At the PBEsol level, Al3GaS4Te2 (space group Cm) (remark: doubtful) shows a hole effective mass (harmonic mean over directions) of 1.603 m₀.
At the PET-OMat-S+D3(BJ) (machine-learned potential) level, ordered CuGaS0.5Te1.5 (space group C2, no. 5) (+1.8% shear deformation between [100] and [010]) shows a lowest zone-center optical phonon frequency (negative if imaginary) of 52.09 cm⁻¹.
According to LDA, ordered Rb2S0.5Se0.5 (space group R-3m, no. 166) has an effective mass of electrons of 0.31 m₀.
At the r2SCAN+D3(BJ) level, Sn3H12GaN (space group R3m, no. 160) shows an effective mass of electrons of 0.52 m₀.
According to PET-MAD-S 1.6 (machine-learned potential), HfTaN2 (space group P63/mmc, no. 194) has a formation energy per atom of -1.56 eV/atom.
According to PET-OMAD-S (machine-learned potential), Ba2Cu (space group P-3m1, no. 164) has a formation energy per atom of 0.12 eV/atom.
At the MACE-MPA-0 (machine-learned potential) level, LaNiGa (space group P-6m2, no. 187) shows a single-crystal elastic constant C11 of 78.86 GPa, a single-crystal elastic constant C12 of 84.14 GPa, a single-crystal elastic constant C13 of 54.17 GPa, a single-crystal elastic constant C33 of 59.06 GPa and a single-crystal elastic constant C44 of 18.55 GPa.
At the HISS level, Mg3HgS4 (space group Cmmm) (+3.6% shear strain between [100] and [010]) (remark: without LO-TO splitting) shows a highest phonon wavenumber at q = 0 (without LO–TO splitting) of 327 cm⁻¹.
According to LDA, NbRuMo2 (space group F-43m, no. 216) has a D(E) averaged from about 0.2 eV below to about 0.2 eV above E_F of 0.976 states/eV per atom.
According to r2SCAN+D3(BJ), SnZr3SSe7 (space group P3m1) has a formation energy per atom of -1.33 eV/atom.
According to r²SCAN, LiRhF4 (space group Cmmm, no. 65) (+1.2% uniaxial strain parallel to [010]) has a mean atomic volume of 11.2 Å^3/atom.
At the PBEsol level, PbTi2O5 (space group C2, no. 5) shows a mean atomic volume of 12.2 Å^3/atom.
According to PET-MAD-S 1.6 (machine-learned potential), TaVPd2 (space group P4mm, no. 99) has a lowest zone-center optical phonon frequency (negative if imaginary) of 128.7 cm⁻¹.
At the r²SCAN level, KRb3Br3ClF4 (space group Amm2, no. 38) shows a static ε_r of 8.2.
According to B3PW91, zinc-blende cadmium telluride (space group F-43m, no. 216) has a calculated band gap of 1.75 eV. In the lab, it shows a band gap of 1.5 eV (single crystal, 300 K, photoacoustic absorption edge).
According to PBEsol, ScInS2 (space group R-3m, no. 166) has a bulk modulus of 54 GPa.